Calculated properties

- Ce2SeF4 (space group R-3m): r2SCAN+U highest mode slope 6.0 cm-1/GPa, highest mode Gruneisen parameter 1.67, least Gruneisen parameter of modes from 50 cm-1 0.19, bulk modulus 100 GPa
- Ba2PO3N (space group Pnma): DFT (r2SCAN) highest mode slope 8.3 cm-1/GPa, highest mode Gruneisen parameter 0.60, least Gruneisen parameter of modes from 50 cm-1 0.2, bulk modulus 79 GPa
- lead selenide (space group Cmcm): r2SCAN+rVV10 highest mode slope 3.4 cm-1/GPa, highest mode Gruneisen parameter 0.90, least Gruneisen parameter of modes from 50 cm-1 -0.7, bulk modulus 36 GPa [measured: PbSe (Fm-3m): bulk modulus = 48.5 GPa]
- B20 MnSi (space group P213): DFT (r2SCAN) highest mode slope 3.8 cm-1/GPa, highest mode Gruneisen parameter 1.59, least Gruneisen parameter of modes from 50 cm-1 1.05, bulk modulus 187 GPa [measured: bulk modulus = 167 GPa (X-ray diffraction in a diamond anvil cell)]
- mercury telluride (space group F-43m): r2SCAN+rVV10 highest mode slope 6.0 cm-1/GPa, highest mode Gruneisen parameter 2.50, least Gruneisen parameter of modes from 50 cm-1 2.5, bulk modulus 43 GPa [measured: bulk modulus = 42.3 GPa]
- strontium metavanadate (space group Pnma): DFT (r2SCAN) highest mode slope 1.7 cm-1/GPa, highest mode Gruneisen parameter 0.12, least Gruneisen parameter of modes from 50 cm-1 -0.37, bulk modulus 78 GPa
- hafnium dodecaboride (space group Fm-3m): DFT (r2SCAN) highest mode slope 5.5 cm-1/GPa, highest mode Gruneisen parameter 1.20, least Gruneisen parameter of modes from 50 cm-1 -0.65, bulk modulus 242 GPa
- Ag6TaVS8 (space group P-4m2): r2SCAN+rVV10 highest mode slope -2.3 cm-1/GPa, highest mode Gruneisen parameter -0.15, least Gruneisen parameter of modes from 50 cm-1 -0.22, bulk modulus 27 GPa
- Pt3Bi2S2 (space group I213): DFT (r2SCAN) highest mode slope 2.8 cm-1/GPa, highest mode Gruneisen parameter 0.64, least Gruneisen parameter of modes from 50 cm-1 0.3, bulk modulus 81 GPa
- L12 NbIr3: DFT (r2SCAN) highest mode slope 1.5 cm-1/GPa, highest mode Gruneisen parameter 3.00, least Gruneisen parameter of modes from 50 cm-1 2.7, bulk modulus 338 GPa
- Gd2HfO5 (space group C2/c): DFT (r2SCAN) highest mode slope 7.6 cm-1/GPa, highest mode Gruneisen parameter 1.44, bulk modulus 136 GPa
- kesterite-type CZTSe: DFT (r2SCAN) highest mode slope 4.9 cm-1/GPa, highest mode Gruneisen parameter 1.40, least Gruneisen parameter of modes from 50 cm-1 -1.4, bulk modulus 64 GPa
- Gd2Ti2O7 (space group Fd-3m): DFT (r2SCAN) highest mode slope 4.9 cm-1/GPa, highest mode Gruneisen parameter 1.29, least Gruneisen parameter of modes from 50 cm-1 -0.02, bulk modulus 202 GPa [measured: bulk modulus = 176 GPa (high-pressure X-ray diffraction)]
- ZrSnTe (space group P4/nmm): DFT (r2SCAN) highest mode slope 4.0 cm-1/GPa, highest mode Gruneisen parameter 1.67, least Gruneisen parameter of modes from 50 cm-1 1.2, bulk modulus 88 GPa
- full-Heusler YPd2Sb: DFT (r2SCAN) highest mode slope 2.9 cm-1/GPa, highest mode Gruneisen parameter 2.10, least Gruneisen parameter of modes from 50 cm-1 2.1, bulk modulus 115 GPa
- CoSn-type NiIn: DFT (r2SCAN) highest mode slope 4.5 cm-1/GPa, highest mode Gruneisen parameter 2.17, least Gruneisen parameter of modes from 50 cm-1 -0.6, bulk modulus 117 GPa
- ammonium aluminum carbonate hydroxide (space group Pnma): r2SCAN+rVV10 highest mode slope -17.9 cm-1/GPa, highest mode Gruneisen parameter -0.22, least Gruneisen parameter of modes from 50 cm-1 -1.07, bulk modulus 44 GPa
- Pd3Te2 (space group Cmcm): DFT (r2SCAN) highest mode slope 3.8 cm-1/GPa, highest mode Gruneisen parameter 2.39, least Gruneisen parameter of modes from 50 cm-1 0.1, bulk modulus 113 GPa
- Sr3Cu2Fe2O5Se2 (space group I4/mmm): DFT (r2SCAN) highest mode slope 6.1 cm-1/GPa, highest mode Gruneisen parameter 0.78, least Gruneisen parameter of modes from 50 cm-1 0.48, bulk modulus 95 GPa
- AgVP2S6 (space group P2/c): r2SCAN+rVV10 highest mode slope 2.2 cm-1/GPa, highest mode Gruneisen parameter 0.09, least Gruneisen parameter of modes from 50 cm-1 -0.08, bulk modulus 26 GPa
- lanthanum copper oxysulfide (space group P4/nmm): DFT (r2SCAN) highest mode slope 3.6 cm-1/GPa, highest mode Gruneisen parameter 0.68, least Gruneisen parameter of modes from 50 cm-1 0.68, bulk modulus 89 GPa
- BaMo(PO4)2 (space group P-1): r2SCAN+U highest mode slope 3.8 cm-1/GPa, highest mode Gruneisen parameter 0.18, least Gruneisen parameter of modes from 50 cm-1 -0.4, bulk modulus 56 GPa
- indium manganite (space group P63/mmc): r2SCAN+U (remark: In frozen waves, with the same functional and other k-points, the mode nearest to the one at 305 cm⁻¹ lies at 318, so that frequency is doubtful) highest mode slope 5.8 cm-1/GPa, highest mode Gruneisen parameter 1.52, least Gruneisen parameter of modes from 50 cm-1 0.5, bulk modulus 189 GPa
- double perovskite La2MgRhO6: DFT (r2SCAN) highest mode slope 7.1 cm-1/GPa, highest mode Gruneisen parameter 1.64, least Gruneisen parameter of modes from 50 cm-1 -1.62, bulk modulus 155 GPa